Computed values

Sc4BiS3 in Pmmm was studied in MACE-MPA-0 (machine-learned potential), where its E_f equals -1.5 eV per atom. 3R-CuCNS was studied in GGA-PBEsol, where its harmonic average of the effective mass of holes over crystal directions equals 0.642 m₀. Within GGA-PBEsol, La3AsOS2 in C2/m, monoclinic is found to have an E_f of -2.3 eV per atom. Within GGA-PBEsol, TiMnCl6 in R-3, rhombohedral (remark: doubtful) is found to have a harmonic average of the effective mass of holes over crystal directions of 0.750 m₀. In experiments on Ta (Im-3m), the density is 16.6 g/cm³ (bulk). Within r²SCAN, Ta in Fd-3m, cubic is found to have a density of 16.18 g/cc, a mean nearest-neighbor separation of 2.856 Å, a unit-cell edge length a of 7.638 Å and a minimum nearest-neighbour distance for Ta of 2.701 Å. Within r²SCAN, RhLuLiSb in F-43m, cubic (at the lattice parameters of LiScRhSb) is found to have a bulk modulus K of 143 GPa. Within Hartree-Fock, CuLi2SbS4 in Pc, monoclinic is found to have an optical absorption threshold at 10 per micron of 9.127 eV, a R(589 nm) of 8.536 %, a RI at 589 nm of 1.825, a k (589 nm) of 0.000, a RI at 193 nm of 2.000 and a k (193 nm) of 0.000. TaSi2 in Cmcm, orthorhombic (at the lattice parameters of ZrSi2) was studied in r²SCAN+rVV10, where its average DOS within approximately ±0.2 eV of the Fermi level equals 0.406 states/eV per atom. Within PET-MAD-S 1.6+D3(BJ) (machine-learned potential), Sn3TiSSe7 in P3m1, trigonal (ε_biax = +1.5% in the (0001) plane) is found to have a ΔE vs. the undeformed cell of 4.647 meV/atom and a mean in-plane stress (negative in compression) of 1.951 GPa. Within TM, Nb3S5Se in P3m1, trigonal (at the lattice parameters of Re3S5Se) is found to have an average DOS within approximately ±0.2 eV of the Fermi level of 0.889 states/eV per atom. Within PET-OMat-S+D3(BJ) (machine-learned potential), Ga2Al3AsSb4 in Cm is found to have an atomic volume of 28 Å3/atom. ordered Hf0.5Ti0.5Au in C2/m, monoclinic was studied in HSE, where its computed bandgap energy equals 0.0 eV. CoRbO6Cl in P312, trigonal was studied in TM, where its largest local spin magnetic moment μ_spin equals 0.572 μ_B. Within HSE, LiNa2PSe4 in I-4, tetragonal is found to have an average electron effective mass of 0.68 m₀. Mg2PbCl6 in P-31m, trigonal (under +2.25% shear between [1-100] and [11-20]) was studied in r²SCAN, where its optical absorption threshold at 10 per micron equals 4.812 eV, its R(589 nm) equals 10.02 %, its RI at 589 nm equals 1.926, its k (589 nm) equals 0.000, its RI at 193 nm equals 1.713 and its k (193 nm) equals 1.310. Measurements on unstrained In2Ba3O6 (I4/mmm) find a volume of 17.33 Å³/atom (diffraction). In2Ba3O6 in I4/mmm, tetragonal (ε_biax = -1.6% in the (001) plane) was studied in SCAN, where its atomic volume equals 17 Å3/atom. Within GGA-PBEsol, GaAl2Zn3Co6 in Cmmm, orthorhombic is found to have an average DOS within approximately ±0.4 eV of the Fermi level of 0.891 states/eV per atom, a GH of 103.3 GPa, a VRH-averaged elastic modulus E of 262.8 GPa, a VRH Poisson's ratio of 0.272, a speed of sound (longitudinal, polycrystalline) of 6.321 km/s and a polycrystalline shear wave velocity of 3.536 km/s. RuMn7 in Im-3m, cubic was studied in LDA (remark: doubtful), where its E_f equals 0.2 eV per atom. Within GGA-PBEsol, PdPtCo2 in Pmmm, orthorhombic is found to have a density of 13.60 g/cc, a mean nearest-neighbor separation of 2.614 Å, a unit-cell edge length a of 2.642 Å, a unit-cell edge length b of 3.667 Å, a c-axis lattice parameter of 5.285 Å and an average of the 12 shortest interatomic distances from the Pd site of 2.630 Å. ZnPb3STe3 in R3m, rhombohedral (at the lattice parameters of Cd3ZnSTe3) was studied in GGA-PBEsol (remark: doubtful: a control may not isolate what it is meant to, or may not be quite as described), where its average electron effective mass equals 0.31 m₀. Within HISS+SOC, TaPt2Ni in I4/mmm is found to have a computed bandgap energy of 0.0 eV. Within r²SCAN+rVV10, Ag2PdY3 in P4/mmm, tetragonal is found to have an average DOS within approximately ±0.2 eV of the Fermi level of 0.736 states/eV per atom. Ni2PtCo5 in I4/mmm, tetragonal was studied in PET-OMat-S (machine-learned potential), where its elastic stiffness constant C44 equals 133.3 GPa, its VRH Poisson's ratio equals 0.237, its speed of sound (longitudinal, polycrystalline) equals 5.036 km/s, its polycrystalline shear wave velocity equals 2.958 km/s and its elastic-constant Debye temperature TD equals 432.4 K. LiRh7 in Fm-3m, cubic was studied in MS-PBEl, where its atomic volume equals 13 Å3/atom. Lu2SeO5 in Aem2, orthorhombic was studied in optPBE-vdW (remark: doubtful: the cell isn't fully relaxed), where its atomic volume equals 14 Å3/atom. Ni3Ti4 in P6/mmm, hexagonal was studied in r²SCAN, where its average DOS within approximately ±0.2 eV of the Fermi level equals 0.962 states/eV per atom, its GH equals 82.91 GPa, its VRH-averaged elastic modulus E equals 213.2 GPa, its elastic stiffness constant C11 equals 319.9 GPa, its elastic stiffness constant C12 equals 97.59 GPa and its elastic stiffness constant C13 equals 98.19 GPa. When CaSe (NaCl type, Fm-3m) is measured, the band gap is 3.85 eV (single crystal, 2 K, indirect, X conduction band to Gamma valence band). CaSe in R-3m was studied in B3LYP, where its computed bandgap energy equals 3.8 eV. Pd2ScSb in P6_3/mmc, hexagonal was studied in PBEsol+SOC, where its E_f equals -0.8 eV per atom. Within sX-LDA, Al2In3AsSb4 in C2, monoclinic is found to have an optical absorption threshold at 10 per micron of 1.698 eV, a R(589 nm) of 43.68 %, a RI at 589 nm of 4.109, a k (589 nm) of 1.755, a RI at 193 nm of 0.813 and a k (193 nm) of 2.146. Within r²SCAN+rVV10, CS2 in P4_2/mnm, tetragonal is found to have an atomic volume of 26 Å3/atom. C6H5ClN2O2 in Pc, monoclinic (external pressure of 2 GPa) was studied in HSE06+D3(BJ), where its computed direct band gap equals 2.295 eV. Within revTPSS, PdIr4Ta5 in P4/mmm, tetragonal is found to have an average DOS within approximately ±0.2 eV of the Fermi level of 0.728 states/eV per atom.